Calculated properties

1. CdZn3S2Se2 [Cmm2]: GGA-PBEsol incompressibility 68 GPa
2. C10H8N6 [No. 14]: HSE06+D3 calculated E_g^dir 4.316 eV
3. Ru2ScKO6 [No. 123], at 6 GPa: GGA-PBEsol atomic volume 11.0 Å³/atom
4. ZrTaCN [No. 166], on the lattice of TaNbCN: AM05 calculated energy gap 0.00 eV
5. Ba2PtFeZn6 [Fm-3m], at 4 GPa: r²SCAN unit cell dimension a 9.451 Å, D_calc 7.221 g/cm^3, average nearest-neighbor distance 2.504 Å, shortest Pt–X distance (X in the first shell) 2.455 Å, maximum first-shell Pt–neighbour separation r_max 2.455 Å, volumetric change -5.166 %
6. Ge5Si4C3 [No. 6]: r²SCAN shortest C–X distance (X in the first shell) 1.588 Å, maximum first-shell C–neighbour separation r_max 2.102 Å
7. rutile-type cupric fluoride [No. 136]: GGA-PBEsol (remark: not the ground state) atomic volume 11.2 Å³/atom; vs experiment: CuF2 (P21/c): volume = 11.45 Å³/atom (diffraction)
8. La8P4Se2S [No. 12], -1.6% uniaxial strain along [010]: HSE atomic volume 28.6 Å³/atom
9. Rb2AgTlF6 [C2/m], +2% uniaxial strain along [100], other dimensions held: HSE average nearest-neighbor distance 2.339 Å, shortest F–X distance (X in the first shell) 2.173 Å, maximum first-shell F–neighbour separation r_max 2.509 Å
10. Co6FeNi [No. 65]: PET-OMat-S (machine-learned potential) atomic volume 11.0 Å³/atom
11. InSiTe3 [No. 162], -0.5% biaxial strain in the (0001) plane: r2SCAN+D3(BJ) E_strain 0.500 meV atom⁻¹, average in-plane stress (σ_xx + σ_yy)/2 (tensile > 0) -0.508 GPa
12. LaCuGa3 [I4mm], +1% uniaxial strain along [110]: WC calculated energy gap 0.00 eV; vs experiment: unstrained LaCuGa3 (I4mm): band gap = 0 eV (a metal, no gap)
13. Zr6AuZn [Pm-3]: PET-OMat-S (machine-learned potential) wavenumber of the lowest-lying optical phonon at the Brillouin zone centre (negative if imaginary) 95.29 cm-1
14. ZrSeTe [No. 2], on the lattice of ReSeTe: rev-vdW-DF2 average nearest-neighbor distance 2.699 Å, mean distance d_avg of the 9 nearest atoms from the Zr site 2.980 Å
15. TiZrSc6 [No. 25]: MACE-MPA-0 (machine-learned potential) atomic volume 22.6 Å³/atom
16. Pt2Co3Mo3 [No. 25]: r²SCAN atomic volume 14.0 Å³/atom